DFT results

| Crystal | Symmetry | Case | expt. | Method | Result |
|---|---|---|---|---|---|
| (100) S2Zr surface | P21/m | 14.4 Å slab | S2Zr (P-3m1): ionisation energy 6.9 eV (single crystal, (001) face, photoemission threshold) | r²SCAN | VBM depth below vacuum 6.3 eV |
| As3Bi2Ni4PSb2 | P1 | - | - | r²SCAN | atomic volume 18 Å³/atom |